When Zn3N2 (space group Ia-3) is calculated with HSE06, the calculated minimum direct energy gap is 0.88 eV, the ρ_calc is 6.44 g/cm^3 and the E_hull (compound itself excluded from the hull) is 67 meV/atom. In the lab, it shows a density of 6.22 g/cm³ (cubic D5_3 type). In the lab, Zn3N2 (cubic anti-bixbyite, Ia-3) shows an optical gap of 1.31 eV (film, optical transmittance and reflectance).